{"compound": "Li2TiTeO6", "space_group": "P-31c", "measured": "Li2TiTeO6 (Pnn2): band gap 3.67 eV", "method": "HSE06 hybrid DFT", "theoretical band gap [eV]": 4.2}
{"compound": "NiAs-type magnesium telluride", "measured": "MgTe (F-43m): band gap 3.6 eV", "method": "r2SCAN+rVV10", "theoretical band gap [eV]": 1.4}
{"compound": "Ag3VS4", "space_group": "Pmn21", "method": "DD-r2SCANH with spin-orbit coupling", "theoretical band gap [eV]": 1.3}
{"compound": "Rb4Zr6SbTe11", "space_group": "Pm", "method": "r2SCAN meta-GGA", "theoretical band gap [eV]": 0.0}
{"compound": "PbThF6", "space_group": "P-6m2", "method": "HSE06 hybrid DFT", "theoretical band gap [eV]": 5.8}
{"compound": "YAlO3", "space_group": "R-3c", "method": "DD-r2SCANH with spin-orbit coupling", "theoretical band gap [eV]": 8.0}
{"compound": "CaLuAu2", "space_group": "Fm-3m", "method": "r2SCAN meta-GGA", "theoretical band gap [eV]": 0.0}
{"compound": "KYTe2", "space_group": "R-3m", "method": "HSE06 hybrid DFT", "theoretical band gap [eV]": 2.0}
{"compound": "Na2(NO3)I", "space_group": "P2/c", "method": "GW (G₀W₀@r2SCAN)", "theoretical band gap [eV]": 5.9}
{"compound": "Ce2ThO6", "space_group": "I4/mmm", "method": "HSE06 hybrid DFT", "theoretical band gap [eV]": 3.5}
{"compound": "Ca26MgO27", "space_group": "Fm-3m", "method": "HSE06 hybrid DFT", "theoretical band gap [eV]": 5.4}
{"compound": "Pb3Mg4TiO12", "space_group": "P1", "method": "HSE06 hybrid DFT", "theoretical band gap [eV]": 2.7}
{"compound": "NaYO2", "space_group": "C2/c", "system": "start: r²SCAN", "method": "GW (G₀W₀@r2SCAN)", "theoretical band gap [eV]": 6.8}
{"compound": "PrAlH6", "space_group": "R-3m", "method": "HSE06 hybrid DFT", "remark": "4f levels left out", "theoretical band gap [eV]": 3.1}
{"compound": "RbCaSb", "space_group": "P4/nmm", "method": "r2SCAN+rVV10", "theoretical band gap [eV]": 2.1}
{"compound": "chalcopyrite copper gallium telluride", "measured": "band gap 1.23 eV (chalcopyrite)", "method": "an optimally tuned hybrid with spin-orbit coupling", "theoretical band gap [eV]": 1.2}
{"compound": "TlGaF6", "space_group": "Pmmm", "method": "HSE06 hybrid DFT", "theoretical band gap [eV]": 3.5}
{"compound": "scheelite zirconium germanate", "method": "DD-r2SCANH with spin-orbit coupling", "theoretical band gap [eV]": 6.7}
{"compound": "lanthanum rhodate (LaRhO3)", "space_group": "R-3c", "measured": "LaRhO3 (Pnma): band gap 1.6 eV", "method": "HSE06 hybrid DFT", "theoretical band gap [eV]": 2.3}
{"compound": "Ta2N3Cl", "space_group": "C2/m", "method": "r2SCAN meta-GGA", "theoretical band gap [eV]": 2.1}
{"compound": "Hf2Cd", "space_group": "I4/mmm", "method": "r2SCAN+rVV10", "theoretical band gap [eV]": 0.0}
{"compound": "BiCd2GaO6", "space_group": "R3", "method": "HSE06 hybrid DFT", "theoretical band gap [eV]": 1.4}
{"compound": "ThOs2SiC", "space_group": "Cmcm", "method": "r2SCAN meta-GGA", "theoretical band gap [eV]": 0.0}
{"compound": "PbMo6Se8", "space_group": "R-3", "measured": "band gap 0 eV (Chevrel phase, a metal, no gap)", "method": "r2SCAN+rVV10", "theoretical band gap [eV]": 0.0}